DFT results

According to DFT-PBE, B1 YSb (at 3 GPa) has a calculated band gap of 0.00 eV.
At the HSE06+D3(BJ) level, Sn2ZrHfO8 (Pmmm) shows a calculated band gap of 3.43 eV.
According to DFT-PBEsol, GeSi3 (P-4m2) (+3% biaxial strain in the (100) plane, other dimensions held) has a calculated band gap of 0.15 eV.
At the PBE0@PBE level, Mg3CdF8 (Cmmm) (+4.5% uniaxial strain along [100], other dimensions held) shows a calculated band gap of 7.69 eV.
According to GW (G0W0@LDA), PdCs2C2 (P-3m1) (at 0.5 GPa) has a calculated band gap of 2.40 eV.
At the r²SCAN+rVV10 level, BN (Fmm2) shows a calculated band gap of 3.86 eV. In the lab, BN (phase not stated) shows a band gap of 6.4 eV (300 K, indirect).
At the DFT (r2SCAN) level, ScAlN2 (R-3m) shows a calculated band gap of 1.16 eV.
According to DFT-PBE, NbYO4 (Cmmm) (at 5 GPa) has a calculated band gap of 2.31 eV. Experimentally, NbYO4 (C2/c) at ambient pressure has a band gap of 4.1 eV.
According to DFT (r2SCAN), TiZrO4 (P2/c) (-1% biaxial strain in the (010) plane) has a calculated band gap of 3.21 eV. In the lab, unstrained TiZrO4 (alloy, Pbcn) shows a band gap of 3.65 eV (diffuse reflectance at room temperature).
According to DFT-PBEsol, HfAg4S4 (I-42m) (on the lattice of Au4HfS4) has a calculated band gap of 0.94 eV.
According to DFT-PBE, betaII-VLi3O4 has a calculated band gap of 3.93 eV. In experiments on VLi3O4 (Pmn21), the optical gap is 3.87 eV (single crystal, UV-visible transmission edge).
At the LDA (VWN) level, Al2NP (R3m) (+1% uniaxial strain along [1-100], other dimensions held) shows a calculated band gap of 0.00 eV.